First-principles data

formula & symmetry & case & method & result & measured \\
\hline
MnBr2 & - & sheet, on the lattice of MnCl2 & PBE & largest on-site spin moment 4.407 μ_B & - \\
Cd2MnZnTe4 & Cm & - & PBE & calculated band gap E$_g$ 0.6 eV & - \\
polar orthorhombic ZrO$_2$ & - & -1.2% uniaxial strain along [100] & LDA & mean atomic volume 11 A^3/atom & unstrained ZrO2 (Pca21): volume 11.28 Å³/atom (diffraction) \\
hexagonal NiSe & P6$_3$/mmc & - & PBEsol & electronic DOS in a window of about ±0.4 eV centered on the Fermi energy 0.679 states/eV per atom & - \\